Computed values

In the lab, VPt (Pmma) shows a = 4.413, b = 2.693, c = 4.767 Å (X-ray powder diffraction, on the paper's own axes). r2SCAN meta-GGA gives B19 VPt in Pmma, no. 51 a lattice parameter a of 4.376 angstrom, a lattice constant b of 2.681 angstrom, a lattice parameter c of 4.777 angstrom, a calculated density of 14.57 g/cc, a mean nearest-neighbor separation of 2.664 angstrom and a mean separation ⟨d⟩ between vanadium and its 12 closest neighbors of 2.702 angstrom.